Simulation summary

When the (110) surface of CoCuAl2 [No. 123] (10.1 Å thick) is calculated with DFT-PBEsol, the work function is 4.8 eV.
We ran DFT-PBEsol on the (010) surface of Ni3Sn3Bi [No. 8] (4.1 Å thick) and found that its work function is 4.4 eV.
When the (11-20) surface of ordered Hf0.5Zr0.5N [No. 187] (7.9 Å thick) is calculated with optB88-vdW, the work function is 4.0 eV.
When the (11-20) surface of PtAg [No. 187] (4.2 Å thick) is calculated with DFT-PBE, the work function is 4.7 eV.
We ran DFT-PBEsol on the (100) surface of ordered Ta0.5Nb0.5Te4 [No. 89] (19.9 Å thick) and found that its work function is 4.8 eV.
We ran DFT-PBE on the (11-20) surface of δ-WN [P-6m2] (4.3 Å film) and found that its work function is 4.4 eV. Experimentally, WN (phase not stated) has a work function of 5 eV.
We ran RPBE on a two-dimensional structure of titanium disulfide [No. 164] (number of layers: 2) and found that its work function is 5.7 eV.
When the (101) surface of Sr2Cu6P5 [I4/mmm] (8.1 Å film) is calculated with DFT-PBE, the work function is 4.2 eV.
We ran DFT-r2SCAN on the (100) surface of Pt4Pd [No. 12] (8.0 Å thick) and found that its work function is 5.5 eV.
When a (100) film of In (about 8 Å thick) is calculated with DFT-PBEsol, the work function is 3.9 eV.
We ran DFT-r2SCAN on the (100) surface of NaMnP [No. 129] (7.4 Å thick) (remark: doubtful) and found that its work function is 3.0 eV.
We ran DFT-PBEsol on the (110) surface of bcc Fe [Im-3m] (17.7 Å film) and found that its work function is 5.0 eV. In experiments on the (110) surface of Fe (Im-3m), the work function is 5.12 eV ((110) face).
When Zr replacing Hf in a sheet of HfPtSe2Te2 (substituted fraction x = 1/6) is calculated with DFT (LDA) (remark: doubtful), the work function is 4.6 eV.
When the (10-10) surface of Ag3In [No. 164] (10.4 Å thick) is calculated with DFT (LDA), the work function is 4.4 eV.
We ran DFT-PBEsol on a (110) slab of RuNiAl2 (thickness ≈ 10 Å, Cu substituted for the outermost Al) and found that its work function is 5.0 eV.
When the (001) surface of NiAl5 [No. 10] (13.1 Å thick) is calculated with DFT-r2SCAN (remark: doubtful: the cells may differ in a second way, such as a distortion that only some of them made, so their differences needn't come from the stated change), the work function is 4.1 eV.